Crystal, Space group, Case, Functional, Remark, Maximum site-projected spin moment [μ_B], observed
NaLiTiCoO4, "Cm, monoclinic", shear strain of +3% between the [001] and [010] directions, PW91, -, 2.517, -
MgCoO2, P3m1, -, DFT-LDA, not the ground state, 2.344, -
bismuth iron aluminum oxide Bi2FeAlO6, "P4/mmm, tetragonal", -, DFT (PBEsol), doubtful, 2.028, -
CrGaS2Br2, "Pmm2, orthorhombic", -, HSEsol, -, 3.075, -
Sr4VNbO8, Cmmm, -, PBE+U, -, 1.790, -
Cd2MnO4, Fmmm, -, r2SCAN meta-GGA, -, 2.701, -
MnNiC2O6, "R-3, rhombohedral", -, vdW-DF-cx, -, 4.513, -
CsK3Mn2F12, P-4m2, -, PBE+U, -, 2.970, -
sodium silver manganese oxide NaAgMnO2, "Cccm, orthorhombic", -, PBE+U, -, 4.430, -
sodium ruthenium iridium oxide Na4RuIrO6, "C2, monoclinic", uniaxial strain ∥ [100]: +1%, HSE06@PBE, -, 1.524, -
Ba2TaOsO6, P4/mmm, -, DFT (PBEsol), doubtful, 0.259, -
Fe2Te3O9, "P6_3/m, hexagonal", -, PBE+U, -, 4.310, "Fe2Te3O9 (phase not stated): ordered moment = 4.6 μB (for Fe, helical structure, plane normal along c, neutron diffraction)"
MoPO5, "P4/n, tetragonal", -, r2SCAN meta-GGA, -, 0.873, -
hafnium zirconium vanadium oxide Hf2ZrVO8, "Pmm2, orthorhombic", -, PBE+U, -, 1.074, -
potassium rubidium nickel oxide KRb3Ni2O4, "Amm2, orthorhombic", -, DFT (PBE), -, 1.181, -
manganese gallium sulfide MnGa2S4, "I-4, tetragonal", spins antiparallel between neighbouring (101) planes, DFT (PBE), -, 4.229, -
gadolinium lutetium oxide GdLuO3, "P3m1, trigonal", -, r2SCAN meta-GGA, -, 6.746, -
Na2Mn2B2O7, "Cc, monoclinic", -, r2SCAN meta-GGA, -, 3.730, -
MnPSe3, R-3, +4.5% shear strain between [11-20] and [1-100], DFT-LDA, -, 3.958, "unstrained MnPSe3 (layered rhombohedral, R-3): ordered moment = 4.666 μB (powder, for Mn, 15 K, neutron magnetic PDF)"
BaMnSb2, I4/mmm, +1.5% uniaxial strain along [110], HSE06 hybrid DFT, -, 4.345, "BaMnSb2 (I4/mmm): ordered moment = 3.95 μB (for Mn, at 4 K, by neutron diffraction, on a single crystal)"
LiFeP2O7, P21, -, DFT (PBE), not the ground state, 4.078, "ordered moment = 4.6 μB (for Fe, at 1.5 K)"
SbVS4, "P-6m2, hexagonal", spins antiparallel between neighbouring (10-10) planes, vdW-DF-cx, -, 0.004, -
CdV2B2O7, "R-3c, rhombohedral", -, PBE+U, -, 1.880, -
intermetallic ZrMoMn, "Amm2, orthorhombic", -, DFT (PBE), -, 1.340, -